Relaxed structures from a DFT study of Mg on Zr's site in ZrSiO4 (I41/amd)

They can include metastable forms and reference structures, such as a clean host or a free molecule. Learned potentials proposed many of the starting structures, and made any amorphous part.

A periodic cell (MgO64Si16Zr15, charge +2), relaxed in HSE06 with forces of up to 0.15 eV/Å left:
96
Lattice="6.6226 -6.6226 5.988 6.6226 6.6226 5.988 -6.6226 -6.6226 5.988" pbc="T T T"
O -1.232 -1.498 2.616
O 1.228 -1.495 2.615
Si -0.004 -1.586 3.652
Zr 3.299 1.68 3.748
O 0.003 -3.168 4.108
O 3.214 -2.885 4.148
O 3.31 -0.429 4.204
O 0.014 -0.599 4.905
Si 3.148 -1.677 5.197
Zr -0.002 -5.138 5.317
O -4.515 -4.961 5.676
O -2.08 -4.969 5.686
O 2.072 -4.973 5.688
O 4.508 -4.967 5.66
O 4.597 1.65 5.682
O 2.126 1.663 5.673
O 2.015 -1.725 6.324
O 4.482 -1.702 6.251
Si 3.306 -4.959 6.747
Si 3.353 1.643 6.744
Zr 6.61 5.078 6.728
Si -3.306 -4.964 6.756
Zr -0.021 -1.573 6.867
Mg 6.916 -2.021 6.951
O 0 -3.718 7.063
O -0.002 -6.177 7.221
O 6.62 -6.192 7.165
O 6.592 -3.848 7.199
O 6.621 2.903 7.242
O -3.284 -6.179 7.838
O 3.279 -6.162 7.842
O -3.327 -3.756 7.842
O 3.364 -3.721 7.801
O 3.331 0.376 7.758
O 3.354 2.848 7.832
Zr -3.322 -8.276 8.2
Zr 3.315 -8.277 8.236
Si 0.003 -4.882 8.209
Si 6.615 -5.017 8.28
Zr 3.349 -1.661 8.31
O -1.235 -8.307 8.699
O 1.213 -8.292 8.682
O 7.874 -1.667 8.742
O -1.223 -1.593 8.685
O 1.215 -1.596 8.697
O 5.379 -1.647 8.693
Si 6.622 2.353 8.746
O -1.2 -4.835 9.303
O 1.212 -4.826 9.298
O 5.377 1.504 9.292
O 7.862 1.495 9.288
O 5.413 -5.052 9.369
O 7.827 -5.033 9.362
Si -0.004 -8.446 9.699
Zr 3.328 -4.982 9.75
Si 6.605 -1.681 9.73
Si -0.007 -1.527 9.743
Zr 9.94 1.615 9.736
Zr 3.311 1.649 9.754
O 3.365 -9.494 10.141
O 3.292 -7.068 10.171
O 3.298 -2.885 10.179
O 9.948 -2.885 10.177
O 3.306 -0.444 10.173
O 9.934 -0.442 10.174
O -0.013 -6.893 10.64
O 6.601 -2.907 10.82
O -0.009 -2.739 10.832
O -0.011 -0.349 10.829
O 0.026 -9.455 10.893
O 6.61 -0.502 10.875
Si 3.353 -8.295 11.247
Zr 0.003 -4.688 11.155
Si 3.313 -1.661 11.245
Si 9.922 -1.662 11.239
Zr -0.004 -11.534 11.288
Zr 6.621 -4.964 11.254
O 2.023 -4.99 11.681
O 4.493 -4.969 11.658
O -0.036 -6.865 11.939
O 2.177 -8.287 12.345
O 4.61 -8.339 12.28
O 2.085 -1.653 12.301
O 4.524 -1.658 12.329
O 8.711 -1.664 12.327
O 11.141 -1.657 12.31
Si 3.274 -4.973 12.738
Zr 6.62 -1.683 12.722
O 6.619 -6.14 13.171
O 6.627 -3.731 13.156
O 3.353 -6.188 13.809
O 3.256 -3.747 13.802
Zr 3.273 -8.273 14.235
Si 6.627 -4.926 14.255
O 5.411 -4.894 15.319
O 7.853 -4.929 15.308
